DFT results

LDA run on BaPtAl3 [No. 107] finished: cell volume per atom = 21 Å³ per atom
PBEsol run on Y2PdTe [R3m] finished: N(E) within ~0.2 eV of EF = 0.428 states/eV per atom, average Fermi velocity = 3.119 10⁵ m/s, Hill shear modulus = 30.67 GPa, Hill Young's modulus EH = 80.08 GPa, single-crystal elastic constant C11 = 95.30 GPa, single-crystal elastic constant C12 = 44.87 GPa
HSE06 run on Al3PAs2 [No. 44], under biaxial strain of +3% in the (001) plane finished: computed electronic band gap = 1.8 eV
PET-OMAD-S (machine-learned potential) run on LaCuS2 [No. 113] finished: cell volume per atom = 22 Å³ per atom [measured: LaCuS2 (P21/c): volume = 20.86 Å³/atom (diffraction)]
r2SCAN run on KBrI2 [No. 194] (remark: doubtful) finished: hole eff. mass (directional harmonic avg.) = 1.773 m0
PET-OMAD-S (machine-learned potential) run on Ba3Ti2S7 [No. 139], under an applied pressure of 0.5 GPa (remark: without LO-TO splitting) finished: highest-frequency Γ mode without LO–TO splitting = 334 1/cm
r2SCAN run on Cd3S2Te [P63mc] finished: lowest Γ-point phonon frequency excluding acoustic modes (imaginary reported as negative) = 18.89 1/cm, isotropic average of the lattice thermal conductivity tensor at 300 K = 3.753 W/(m K), lattice thermal conductivity κ⊥ (normal to c) at 300 K = 4.190 W/(m K), lattice thermal conductivity in the c direction at 300 K = 2.880 W/(m K), mean phonon thermal conductivity κph at 300 K, excluding phonon-isotope scattering = 3.830 W/(m K)
PBEsol run on ordered Al0.5Ga0.5P0.5Sb0.5 [No. 26] finished: Hill shear modulus = 36.34 GPa, Hill Young's modulus EH = 92.12 GPa, highest Γ-point phonon frequency of the simulation cell = 429.5 1/cm, mixing energy relative to Al2PSb and Ga2PSb in the Pmc21 structure = 7.308 meV atom⁻¹, Poisson's ratio from the Hill-averaged bulk and shear moduli = 0.268, empirically estimated Vickers hardness = 5.487 GPa
OFR2 run on ScInAlN3 [No. 156], (0001) biaxial strain, ε∥ = +2%, ε⊥ = 0 finished: computed electronic band gap = 1.8 eV
MACE-MPA-0 (machine-learned potential) run on TaRhNi2 [No. 119] finished: incompressibility = 229 GPa
MS2 run on ScAgSe2 [R3m] finished: computed electronic band gap = 1.2 eV
mTASK run on antiperovskite Sr3SnO [No. 221] finished: computed smallest valence-to-conduction band gap at the same k-point = 0.729 eV
HSE06 run on InGa4PAs4 [R3m] finished: cell volume per atom = 23 Å³ per atom
r2SCAN run on Ti4Ru3In [No. 123] finished: ρph(300 K) in the ab plane = 34.59 μΩ cm, ρph(300 K) along c = 34.37 μΩ cm, electron-phonon coupling strength λ = 0.299, electron mean free path at 300 K = 7.979 nm
PBEsol+DMFT run on Fe3Ge [No. 221], under biaxial strain of -0.8% in the (001) plane finished: maximum PM-phase persistent d-shell moment = 1.770 μB, max. instantaneous d moment = 2.316 μB
PBEsol run on LaCoAl4Ge2 [No. 166] finished: formation enthalpy = -0.5 eV/atom
AM05 run on Cs2SnCl3Br [No. 107] finished: formation enthalpy = -1.5 eV/atom
AM05 run on VMoO2 [No. 166] finished: N(E) within ~0.2 eV of EF = 0.623 states/eV per atom, average Fermi velocity = 3.541 10⁵ m/s
HSE06 run on K2FBr [No. 166] finished: cell volume per atom = 27 Å³ per atom
PBEsol run on NdNi4Ag [No. 216] finished: formation enthalpy = -0.2 eV/atom
r²SCAN+D3(BJ)+SOC run on ordered Cd0.75Hg0.25SbAs [No. 160], under biaxial strain of +4.5% in the (0001) plane (remark: doubtful) finished: E(ε) − E(0) = 24.07 meV atom⁻¹
r2SCAN run on ordered In0.5Ga0.5BN2 [No. 38], uniaxial [010] strain of +2.4% finished: maximum first-shell bond length around boron = 1.846 Å, mean lateral strain ε_lat = -0.477 %
r2SCAN run on CaAl2C2 [P-3m1] (remark: without LO-TO splitting) finished: highest-frequency Γ mode without LO–TO splitting = 596 1/cm
HSEsol run on SrRhGeSi2 [I4mm] finished: N(E) within ~0.2 eV of EF = 0.296 states/eV per atom
r2SCAN run on Cu3BiSe4 [No. 121] finished: lattice parameter a = 5.735 Å, c lattice constant = 11.37 Å, crystallographic density Dx = 6.357 g/cm3, average nearest-neighbor distance ⟨dNN⟩ = 2.438 Å, average distance from Cu to its 4 nearest neighbors = 2.399 Å
r2SCAN run on ordered W0.5Mo0.5Si0.5Ge1.5 [No. 8] finished: N(E) within ~0.2 eV of EF = 0.137 states/eV per atom, orientationally averaged unscreened plasma frequency = 2.433 eV, ρ × λ (directional average) = 49.97 10⁻¹⁶ Ω m²
r²SCAN+rVV10 run on CaSnBr4 [C2/m] finished: CBM effective mass = 0.57 m0
PBE0@PBE run on ordered Ga0.5Al0.5As [No. 156] finished: computed electronic band gap = 2.2 eV
PBEsol run on Cs2MgH4 [No. 139] finished: computed smallest valence-to-conduction band gap at the same k-point = 3.114 eV
TM run on beta-Ta2N finished: cell volume per atom = 13 Å³ per atom
PBEsol run on Ba4AsP11 [P1] finished: formation enthalpy = -0.7 eV/atom
HSE06+D3(BJ) run on LuFClI [No. 160] finished: formation enthalpy = -2.8 eV/atom